Calculated properties

formula, symmetry, system, theory, average volume per atom [Å^3/atom], observed
Ga₃PSb₂, "P3m1, No. 156", -, r²SCAN+D3(BJ), 25.5, -
anatase HfO₂, "I4₁/amd, No. 141", -3% biaxial strain in the (001) plane, PBE, 13.8, unstrained HfO2 (P21/c): volume = 11.53 Å³/atom (diffraction)
Bi₃SbTe₆, "R3m, No. 160", -1.6% biaxial strain in the (0001) plane, PBE+D3, 34.0, -
Ag2Mn3VO8, P31c, -, PBE+U, 12.1, -